Simulation summary

According to GGA-PBEsol, ClF₂NTi₂ [Pmmm] (-3% uniaxial strain along [010]) has a lattice constant a of 3.037 Å, a lattice constant b of 3.778 Å, a lattice constant c of 6.741 Å, a density of 3.934 g/cm³, a mean distance to the nearest neighbour of 2.036 Å and a shortest distance from F to its first shell of neighbours of 1.911 Å.
According to GGA-PBE, AgB₂LiSi₂ [P3̄m1] (at 4.5 GPa) has a lattice constant a of 3.399 Å, a lattice constant c of 7.704 Å, a density of 4.149 g/cm³, a mean distance to the nearest neighbour of 2.215 Å, a shortest distance from Ag to its first shell of neighbours of 2.827 Å and a longest distance from Ag to its first shell of neighbours of 2.904 Å.
At the GGA-PBE level, CHf₂N [R3̄m] (+0.5% uniaxial strain along [100]) shows a lattice constant a of 3.259 Å, a lattice constant c of 15.90 Å, a density of 13.08 g/cm³, a mean distance to the nearest neighbour of 2.292 Å, a shortest distance from Hf to its first shell of neighbours of 2.286 Å and a longest distance from Hf to its first shell of neighbours of 2.318 Å.
According to r²SCAN, HgPbTe₂ [R3̄m] (at 4 GPa) has a lattice constant a of 4.377 Å, a lattice constant c of 21.13 Å, a density of 9.421 g/cm³, a mean distance to the nearest neighbour of 3.051 Å, a shortest distance from Hg to its first shell of neighbours of 3.021 Å and a longest distance from Hg to its first shell of neighbours of 3.021 Å.
At the GGA-PBE level, ordered W₀.₅Mo₀.₅N [P3m1] shows a lattice constant a of 5.732 Å, a lattice constant c of 5.723 Å, a density of 12.55 g/cm³ and a mean distance to the nearest neighbour of 2.161 Å.
At the GGA-PBEsol level, HfTi5O6 [P-6] shows a lattice constant a of 5.010 Å, a lattice constant c of 5.794 Å, a density of 6.774 g/cm³ and a mean distance to the nearest neighbour of 2.022 Å.
At the PBE+D3(BJ) level, Se₅Te [C2] (C2 order with 33% unlike pairs) shows a lattice constant a of 14.19 Å, a lattice constant b of 8.201 Å, a lattice constant c of 5.287 Å, a density of 5.642 g/cm³, a mean distance to the nearest neighbour of 2.490 Å and a β of the conventional cell of 90.12 °.
According to GGA-PBEsol, zirconium thallium carbide MAX phase (+3% biaxial strain in the (11-20) plane) has a lattice constant a of 3.405 Å, a lattice constant c of 15.31 Å, a density of 8.808 g/cm³, a mean distance to the nearest neighbour of 2.525 Å, a shortest distance from C to its first shell of neighbours of 2.285 Å and a longest distance from C to its first shell of neighbours of 2.334 Å. When unstrained Zr2TlC (M2AX (211 MAX phase), P63/mmc) is measured, the density is 9.17 g/cm³ (theoretical density from lattice parameters). When unstrained Zr2TlC (P63/mmc) is measured, a = 3.36, c = 14.78 Å (experimental value quoted in a DFT paper's table).